{"compound": "polar orthorhombic (Pca21) Hf0.5Zr0.5O2 with Ce on 12.5% of the cation sites", "system": "(001) film at -2% biaxial strain, one quasi-random Hf14Zr14Ce4O64 cell", "method": "DFT-LDA", "remark": "not checked against measurements", "a-axis lattice parameter [Å]": 5.125, "b-axis lattice parameter [Å]": 4.949, "lattice constant c [Å]": 5.154}
{"compound": "wurtzite GaN with La on 16.7% of the cation sites", "system": "(0001) film at +2% biaxial strain, one quasi-random Ga40La8N48 cell", "method": "r2SCAN+rVV10", "remark": "not checked against measurements", "a-axis lattice parameter [Å]": 3.379, "lattice constant c [Å]": 5.256}
{"compound": "Ti3AlC", "space_group": "Pm-3m", "experiment": "a = 4.16 Å (perovskite)", "method": "r2SCAN meta-GGA", "remark": "the lattice has imaginary phonons at 295 K in one or more functionals", "a-axis length [Å]": 4.167}
{"compound": "polar o-HfO2 co-doped with cation-site Gd (6.25%) and anion-site F (3.12%)", "system": "stress-free, one quasi-random Hf30Gd2O62F2 cell", "method": "r2SCAN+rVV10", "remark": "not checked against measurements", "a-axis lattice parameter [Å]": 5.255, "b-axis lattice parameter [Å]": 5.046, "lattice constant c [Å]": 5.075}
{"compound": "wurtzite AlN doped with Zr (6.25% of cation sites), charge-compensated by cation vacancies (2.08% of cation sites)", "system": "(0001) film at +3% biaxial strain, one quasi-random Al44Zr3N48 cell", "method": "r2SCAN meta-GGA", "remark": "not checked against measurements", "a-axis lattice parameter [Å]": 3.247, "lattice constant c [Å]": 4.853}
{"compound": "rutile TiO2 with 2 Al_Ti and 1 V_O per 8-f.u. cell", "system": "lowest arrangement found, (001) film at -1% biaxial strain, space group Cm, the ideal rutile cell's axes a ≤ b", "method": "DFT (PBEsol)", "remark": "not checked against measurements", "cell length a [Å]": 4.503, "unit cell parameter b [Å]": 4.503, "lattice parameter c [Å]": 2.968, "unit-cell volume per formula unit (V/Z) [Å³]": 30.08, "maximum deviation from 90° of the angles between lattice vectors [°]": 1.9}
{"compound": "C15 Cu2Mg", "experiment": "a = 7.04 Å (Cu2Mg type (C15))", "method": "DFT (PBEsol)", "a-axis length [Å]": 6.9354}
{"compound": "rutile modification of TiO2", "system": "(001) film at -1% biaxial strain, space group P42/mnm, the ideal rutile cell's axes a ≤ b", "method": "DFT-LDA", "remark": "not checked against measurements", "cell length a [Å]": 4.506, "unit cell parameter b [Å]": 4.506, "lattice parameter c [Å]": 2.939, "unit-cell volume per formula unit (V/Z) [Å³]": 29.84}
{"compound": "anatase TiO2:Bi,F (1 Bi replacing Ti, 1 F replacing O, 8-formula-unit cell)", "system": "lowest arrangement found, stress-free, space group P1, the ideal anatase cell's axes a ≤ b", "method": "DFT (PBEsol)", "remark": "not checked against measurements; functionals give different space groups", "cell length a [Å]": 3.779, "unit cell parameter b [Å]": 3.811, "lattice parameter c [Å]": 10.206, "unit-cell volume per formula unit (V/Z) [Å³]": 36.74, "maximum deviation from 90° of the angles between lattice vectors [°]": 0.3}
{"compound": "NbPSe", "space_group": "Immm", "system": "axes a < b < c", "experiment": "a = 3.462, b = 4.821, c = 12.33 Å (diffraction, on the paper's own axes)", "method": "r2SCAN meta-GGA", "a-axis length [Å]": 3.515, "unit-cell parameter b [Å]": 4.838, "lattice parameter c [Å]": 12.416}
{"compound": "a (110) superlattice of rock-salt MgO and BeO", "system": "4 and 2 cation planes in turn, stress-free, space group P21, pseudocubic axes a ≤ b", "method": "DFT-LDA", "remark": "not checked against measurements", "cell length a [Å]": 3.819, "unit cell parameter b [Å]": 4.255, "lattice parameter c [Å]": 4.311, "unit-cell volume per formula unit (V/Z) [Å³]": 17.49, "maximum deviation from 90° of the angles between lattice vectors [°]": 3.0}
{"compound": "Ta", "space_group": "Im-3m", "experiment": "a = 3.3 Å (cubic)", "method": "RPBE", "a-axis length [Å]": 3.3394}
{"compound": "GaN (wurtzite), B content 16.7% of cation sites", "system": "(0001) film at +1% biaxial strain, one quasi-random Ga40B8N48 cell", "method": "DFT-LDA", "remark": "not checked against measurements", "a-axis lattice parameter [Å]": 3.079, "lattice constant c [Å]": 4.957}
{"compound": "calcium-doped ZnO, rocksalt phase, doping level 50% of cation sites", "system": "stress-free, one quasi-random Zn24Ca24O48 cell", "method": "DFT (PBEsol)", "remark": "not checked against measurements", "a-axis lattice parameter [Å]": 4.545}
{"compound": "ZB GaN:Zn,O (2.08% of cations replaced by Zn, 2.08% of anions by O)", "system": "stress-free, one quasi-random Ga47ZnN47O cell", "method": "DFT-LDA", "remark": "not checked against measurements", "a-axis lattice parameter [Å]": 4.458}
{"compound": "Hf-doped layered hexagonal AlN with charge-compensating cation vacancies (Hf on 6.25%, vacancies on 2.08% of cation sites), layers held flat", "system": "stress-free, one quasi-random Al44Hf3N48 cell", "method": "r2SCAN meta-GGA", "remark": "not checked against measurements", "a-axis lattice parameter [Å]": 3.319, "lattice constant c [Å]": 4.213}
{"compound": "AlN with 16.7% cation-site Y doping in the layered-hexagonal (h-BN-type) phase, layers held planar", "system": "clamped to the wurtzite phase's (0001) plane at 0% biaxial strain, one quasi-random Al40Y8N48 cell", "method": "DFT-LDA", "remark": "not checked against measurements", "a-axis lattice parameter [Å]": 3.206, "lattice constant c [Å]": 4.576}
{"compound": "alpha-pentatantalum trisilicide", "experiment": "a = 9.88 Å (T1, tetragonal)", "method": "r2SCAN meta-GGA", "a-axis length [Å]": 6.526, "lattice parameter c [Å]": 11.856}
{"compound": "hafnium metal (Hf)", "space_group": "P63/mmc, hexagonal", "method": "r2SCAN meta-GGA", "a-axis length [Å]": 3.199, "lattice parameter c [Å]": 5.047}
{"compound": "cobalt disilicide (CoSi2)", "space_group": "Fm-3m, cubic", "system": "fluorite-type structure", "experiment": "a = 5.376 Å (fluorite type)", "method": "DFT (PBEsol)", "a-axis length [Å]": 5.315}
{"compound": "polar Pca2₁ phase of HfO2 with 12.5 cat.% Gd and compensating vacancies on 3.12% of O sites", "system": "stress-free, one quasi-random Hf28Gd4O62 cell", "method": "DFT (PBEsol)", "remark": "not checked against measurements", "a-axis lattice parameter [Å]": 5.250, "b-axis lattice parameter [Å]": 5.063, "lattice constant c [Å]": 5.114}
{"compound": "anatase TiO2 with 1 Ta for Ti and 1 N for O in 16 formula units", "system": "lowest arrangement found, stress-free, space group Pm, the ideal anatase cell's axes a ≤ b", "method": "DFT-LDA", "remark": "not checked against measurements", "cell length a [Å]": 3.744, "unit cell parameter b [Å]": 3.765, "lattice parameter c [Å]": 9.502, "unit-cell volume per formula unit (V/Z) [Å³]": 33.48}
{"compound": "polar Pca2₁ phase of HfO2 with 3.12 cat.% Ba and compensating vacancies on 1.56% of O sites", "system": "(111) film at -2% biaxial strain, one quasi-random Hf31BaO63 cell", "method": "r2SCAN+rVV10", "remark": "not checked against measurements", "a-axis lattice parameter [Å]": 5.207, "b-axis lattice parameter [Å]": 4.982, "lattice constant c [Å]": 5.031}
{"compound": "polar Pca2₁ phase of ZrO2 with 6.25 cat.% Ca and compensating vacancies on 3.12% of O sites", "system": "stress-free, one quasi-random Zr30Ca2O62 cell", "method": "DFT (PBEsol)", "remark": "not checked against measurements; the polar phase is strongly distorted", "a-axis lattice parameter [Å]": 5.206, "b-axis lattice parameter [Å]": 5.079, "lattice constant c [Å]": 5.121}